Calculated properties

1. LaAg4Al2 [I4/mmm]: rMS-RPBEl DOS within ~0.2 eV of E_F 0.406 states/eV per atom
2. SrPd2Zn [R-3m]: DFT (r2SCAN) room-temperature resistivity 7 μΩ cm
3. Mg3Zn2S3Se2 [Cm]: BLYP (remark: doubtful) m_h* (harmonic average over directions) 0.540 m_0
4. SrPt2Ag3 [P6/mmm]: SevenNet-l3i5 (machine-learned potential) lowest optical phonon frequency at Γ (imaginary shown as negative) 31.45 1/cm
5. cubic Laves phase NbCr2: DFT-PBEsol volume 14 Å³/atom [lab value: volume = 14.13 Å³/atom (diffraction)]
6. RbLiZnS2 [C2/c]: HISS calculated bandgap 4.3 eV
7. CaMgTe2 [P4/mmm]: B1WC (remark: doubtful: it includes the strain energy of another functional's geometry) mixing enthalpy with respect to Fm-3m CaTe and Fm-3m MgTe 50.99 meV per atom
8. ordered Na0.5Cs0.5CaCl3 [R3]: PET-MAD-S 1.6+D3(BJ) (machine-learned potential) volume 29 Å³/atom
9. ordered VS1.5Se0.5 [Pm]: hybrid DFT (HSE06) net spin moment 0.3 μB per atom
10. BaP3 [P21/c]: DD-RSH-CAM+SOC calculated bandgap 2.1 eV
11. Nb6RuAlC4 [P-6m2]: DFT (r2SCAN) volume 13 Å³/atom
12. VMo3 [Fm-3m]: hybrid DFT (HSE06) DOS within ~0.2 eV of E_F 0.389 states/eV per atom, mean carrier speed at the Fermi energy 8.130 10⁵ m/s, G_VRH 112.4 GPa, aggregate Young's modulus Y (VRH) 296.4 GPa, elastic modulus C11 498.8 GPa, elastic modulus C12 158.8 GPa
13. HfPtSn2S8 [C2/m]: DFT-PBEsol lowest optical phonon frequency at Γ (imaginary shown as negative) -67.81 1/cm
14. AgZnAsS4 [I-4]: SevenNet-l3i5 (machine-learned potential) volume 22 Å³/atom
15. RbKZnSn [P21/m], (001) in-plane biaxial strain of +1.2%: hybrid DFT (HSE06) (remark: without LO-TO splitting) highest-frequency Γ mode without LO–TO splitting 229 1/cm
16. Heusler MnRh2Ge: DFT-PBEsol volume 13 Å³/atom